First-principles data

compound; space group; system; expt.; theory; B_0 [GPa]
Ti2NbVN4; No. 12; -; -; PET-MAD-S 1.6 (machine-learned potential); 269
MnFeCo3Ni3; No. 115; -; -; SevenNet-l3i5 (machine-learned potential); 196
Sc2InN3; No. 164; -; -; r2SCAN; 205
TiMoCo2; No. 225; -; -; PET-OMat-S (machine-learned potential); 174
CuCdS2; No. 115; -; -; LDA; 89
BAs; No. 194; -; BAs (zinc blende, F-43m): bulk modulus = 148 GPa; LDA; 63
AgAuSn8; No. 21; -; -; PET-OMat-S (machine-learned potential); 49
GaBiO4; P3121; -; -; SevenNet-l3i5 (machine-learned potential); 16
Ti3Nb2N5; R-3m; -; -; PET-MAD-S 1.6 (machine-learned potential); 255
Hf3Ta2NbC6; No. 12; -; -; PET-MAD-S 1.6 (machine-learned potential); 242
Co10NiCu; No. 156; -; -; EAM (force field); 178
TiN; -; on the lattice of ZrN; unstrained TiN (rock salt (B1), Fm-3m): bulk modulus = 288 GPa; PET-OMat-S (machine-learned potential); 90
Mg4SSe2Te; P3m1; -; -; MACE-MPA-0 (machine-learned potential); 46
Al; -; -; bulk modulus = 70 GPa (typical value); LDA; 84
PbZnTe2; No. 166; -; -; PBE; 46
LiCuS; No. 111; -; -; PBE; 66
HfZrSi2Se8; No. 119; -; -; MACE-MPA-0 (machine-learned potential); 50
Ga2Al5As7; No. 5; C2 order with 48% unlike pairs; -; MACE-MPA-0+D3(BJ) (machine-learned potential); 85
PdZn3; P-6m2; -; -; LDA; 150
InGaSe2; P4/mmm; -; -; PET-MAD-S 1.6 (machine-learned potential); 54
CuSe; No. 216; -; -; PBEsol; 81
In5GaSb6; No. 8; -; -; PET-MAD-S 1.6 (machine-learned potential); 44
La2O3; No. 115; -; La2O3 (P-3m1): bulk modulus = 102 GPa (powder, high-pressure X-ray diffraction); PET-OMat-S (machine-learned potential); 91
ordered Sn0.5Si0.5C; No. 160; -; -; PET-OMat-S (machine-learned potential); 157
NaBiTi2O6; No. 99; -; -; SevenNet-l3i5+D3(BJ) (machine-learned potential); 74
GePb2C2; R3m; -; -; PET-OMAD-S (machine-learned potential); 70
Ta3NbC4; Pm-3m; -; -; PBE; 321
KMgYN2; No. 115; -; -; LDA; 44
ZrLiSiAs; No. 129; -; -; SevenNet-l3i5 (machine-learned potential); 89
In7PAs3Sb3; No. 44; -; -; PET-OMAD-S (machine-learned potential); 48
Al4Te2SeS; Pm; -; -; PBE+D3(BJ); 28
Sc3AlO6; R3; -; -; RPBE; 169